Simulation summary

Calculations on Pt3Cu3Al2 (R-3m, #166) with EAM (force field) (remark: doubtful: it relaxed to a cell whose proportions differ from the given one's by over 8%; without LO-TO splitting) yield a top optical phonon of 280 cm-1.

With MACE-MPA-0 (machine-learned potential), we obtain for Al4AsP3 (P-43m, #215) ((111) biaxial strain, ε = +1.5%) (remark: without LO-TO splitting) a top optical phonon of 395 cm-1.

Calculations on Co2AgCu (P-6m2, #187) with SevenNet-0 (machine-learned potential) (remark: without LO-TO splitting) yield a top optical phonon of 249 cm-1.

With PET-OMat-S (machine-learned potential), we obtain for CaZn9Co2 (P6/mmm, #191) (remark: doubtful: it relaxed to a cell whose proportions differ from the given one's by over 8%; without LO-TO splitting) a top optical phonon of 288 cm-1.

Calculations on Hf2TiNiSi4 (Pm) with MACE-MPA-0 (machine-learned potential) (remark: without LO-TO splitting) yield a top optical phonon of 387 cm-1.

Calculations on tantalum pentoxide (Cmmm, #65) (-2% axial strain in the [010] direction) with LDA (remark: without LO-TO splitting) yield a top optical phonon of 935 cm-1.

With PET-OMat-S+D3(BJ) (machine-learned potential), we obtain for Be2SbI (P3m1, #156) (remark: without LO-TO splitting) a top optical phonon of 551 cm-1.

With PBE, we obtain for CaCu2O2 (I41/amd, #141) (lattice fixed to that of SrCu2O2) (remark: without LO-TO splitting) a top optical phonon of 522 cm-1.

With MACE-MPA-0 (machine-learned potential), we obtain for AlIn2GaS6 (R3, #146) (remark: without LO-TO splitting) a top optical phonon of 328 cm-1.

Calculations on half-Heusler LiMgBi (F-43m) with LDA (remark: without LO-TO splitting) yield a top optical phonon of 266 cm-1.

Calculations on CaCuO2 (P4/mmm, #123) with MACE-MPA-0 (machine-learned potential) (remark: without LO-TO splitting) yield a top optical phonon of 565 cm-1. Measurements on CaCuO2 (infinite-layer, P4/mmm) find a highest zone-centre phonon of 573 cm⁻¹ (film, 300 K, infrared reflectivity).

With SevenNet-l3i5 (machine-learned potential), we obtain for CoRu2Si6 (P-3m1) (remark: without LO-TO splitting) a top optical phonon of 420 cm-1.